Relaxed structures from a DFT study of interstitial Ta in As2Se3 (P21/c)

They can include metastable forms and reference structures, such as a clean host or a free molecule. Learned potentials proposed many of the starting structures, and made any amorphous part.

A periodic cell (As24Se36Ta, charge +3), relaxed in r2SCAN+rVV10 with forces of up to 0.11 eV/Å left:
61
Lattice="0 9.9959 0 0.1042 0 12.0943 12.9675 0 0.0064" pbc="T T T"
As 12.448 6.685 0.115
As 8.08 6.861 0.11
As 4.165 6.298 0.355
Se 8.74 8.904 1.159
Se 4.279 8.98 1.235
Se 0.325 8.716 1.264
Se 2.076 1.961 1.423
Se 6.184 2.453 1.405
Se 10.509 1.994 1.451
Se 10.909 5.983 1.849
Se 6.498 6.041 1.875
Se 2.549 5.651 1.995
As 10.274 8.11 2.837
As 1.887 7.791 2.962
As 0.293 2.855 3.247
As 9.17 3.033 3.187
As 6.52 8.029 3.239
As 4.812 3.171 3.26
Se 12.825 0.692 4.214
Se 4.342 0.978 4.152
Se 8.569 0.96 4.242
Se 8.729 7.032 4.454
Se 0.311 6.897 4.578
Se 4.828 7.101 4.672
Se 1.874 3.694 4.85
Se 10.95 3.721 4.754
Se 6.429 3.915 4.915
As 2.717 1.657 5.813
As 11.354 1.653 5.923
As 7.037 1.858 5.94
As 1.674 8.178 6.165
As 10.245 8.299 6.241
As 6.04 8.412 6.365
Se 2.408 6.159 7.216
Se 10.764 6.17 7.203
Se 6.678 6.29 7.288
Se 4.02 2.962 7.43
Se 12.758 2.921 7.506
Se 8.473 3.045 7.556
Se 12.989 8.999 7.784
Se 4.388 9.161 7.939
Se 8.839 9.154 7.989
As 12.455 6.877 8.814
As 3.975 6.983 8.858
As 2.484 1.984 9.022
As 8.226 7.017 8.984
As 11.416 1.892 9.234
As 7.009 2.11 9.263
Se 2.074 4.083 10.146
Se 6.375 4.274 10.205
Se 11.047 3.997 10.317
Se 4.124 1.056 10.607
Se 11.184 7.936 10.635
Se 2.389 7.608 10.708
Se 6.765 8.069 10.655
Se 8.553 1.307 10.927
Se 0.097 1.081 10.977
As 0.67 3.211 11.924
As 9.321 3.316 11.947
As 4.786 3.623 11.91
Ta 2.614 9.804 12.053

A periodic cell (As24Se36Ta, net moment 1 μB), relaxed in r2SCAN+rVV10 with forces of up to 0.32 eV/Å left:
61
Lattice="0 9.9959 0 0.1042 0 12.0943 12.9675 0 0.0064" pbc="T T T"
As 8.12 6.875 0.136
As 12.526 6.651 0.182
As 3.949 6.816 0.236
Se 0.212 8.703 1.22
Se 8.875 8.87 1.247
Se 4.492 8.962 1.275
Se 1.877 2.016 1.504
Se 10.583 1.973 1.531
Se 6.393 1.929 1.562
Se 10.932 5.853 1.844
Se 6.6 6.018 1.834
Se 2.433 5.857 1.898
As 1.79 7.952 2.902
As 10.403 7.967 2.879
As 6.072 8.132 2.889
As 4.829 3.034 3.092
As 0.449 2.982 3.237
As 9.142 2.965 3.245
Se 4.235 0.922 4.137
Se 12.822 0.845 4.214
Se 8.605 0.859 4.28
Se 0.389 6.903 4.61
Se 8.974 6.973 4.58
Se 4.669 7.051 4.584
Se 6.346 3.808 4.836
Se 2.027 3.756 4.906
Se 10.685 3.76 4.935
As 2.724 1.683 5.876
As 6.991 1.749 5.884
As 11.308 1.676 5.927
As 1.801 8.11 6.219
As 10.44 8.127 6.174
As 6.016 8.33 6.177
Se 6.697 6.29 7.243
Se 2.545 6.089 7.273
Se 10.977 6.083 7.292
Se 4.05 2.86 7.602
Se 12.752 2.851 7.558
Se 8.221 2.962 7.609
Se 4.437 9.198 7.82
Se 8.949 9.165 7.793
Se 0.245 8.941 7.909
As 12.614 6.831 8.912
As 4.091 7.033 8.913
As 8.269 7.132 8.889
As 6.981 1.491 9.094
As 2.493 1.817 9.173
As 11.333 1.837 9.25
Se 1.809 3.925 10.15
Se 10.801 3.972 10.25
Se 6.96 4.66 10.452
Se 11.244 7.847 10.647
Se 6.876 8.184 10.626
As 4.545 4.584 10.68
Se 2.558 7.801 10.655
Se 12.843 1.006 10.963
Se 3.969 1.092 10.987
Se 8.382 1.221 11.06
Ta 5.914 2.521 11.283
As 0.457 3.079 12.014
As 9.344 3.305 12.052

A periodic cell (As24Se36Ta, charge +4, net moment 1 μB), relaxed in r2SCAN+rVV10:
61
Lattice="0 9.9959 0 0.1042 0 12.0943 12.9675 0 0.0064" pbc="T T T"
Ta 2.152 0.017 0.009
As 12.417 6.734 0.149
As 8.036 6.797 0.119
As 3.738 6.825 0.239
Se 8.67 8.819 1.205
Se 4.175 8.947 1.266
Se 10.629 1.915 1.425
Se 6.283 2.042 1.446
Se 0.225 8.779 1.372
Se 2.193 2.097 1.544
Se 6.36 5.967 1.766
Se 2.303 5.784 1.894
Se 10.912 5.956 1.866
As 10.222 8.052 2.874
As 9.235 2.978 3.113
As 1.771 7.812 3.075
As 6.275 7.899 3.124
As 5.011 3.116 3.245
As 0.412 2.946 3.284
Se 12.984 0.764 4.211
Se 8.638 0.879 4.17
Se 4.424 0.996 4.246
Se 8.74 6.989 4.517
Se 10.882 3.715 4.748
Se 0.243 6.899 4.685
Se 4.707 6.992 4.674
Se 1.99 3.803 4.875
Se 6.655 3.851 4.871
As 11.389 1.616 5.811
As 2.813 1.785 5.885
As 7.197 1.759 5.89
As 1.634 8.206 6.242
As 10.208 8.219 6.201
As 6.002 8.359 6.278
Se 10.772 6.145 7.241
Se 2.438 6.188 7.266
Se 6.526 6.269 7.346
Se 12.628 2.98 7.446
Se 4.215 3.107 7.422
Se 8.659 3.057 7.607
Se 12.991 9.011 7.877
Se 8.753 9.122 7.914
Se 4.432 9.221 7.907
As 4.029 7.045 8.845
As 10.928 2.127 8.893
As 12.402 6.896 8.877
As 2.706 2.173 9.03
As 8.167 7.027 8.977
As 7.153 1.966 9.243
Se 6.476 4.067 10.249
Se 2.138 4.182 10.231
Se 11.001 4.003 10.333
Se 2.291 7.875 10.607
Se 11.117 7.955 10.68
Se 6.76 8.073 10.667
Se 0.324 0.967 10.79
Se 4.235 1.205 10.751
Se 8.683 1.163 10.908
As 0.746 3.073 11.873
As 9.339 3.192 11.986
As 4.985 3.256 11.967
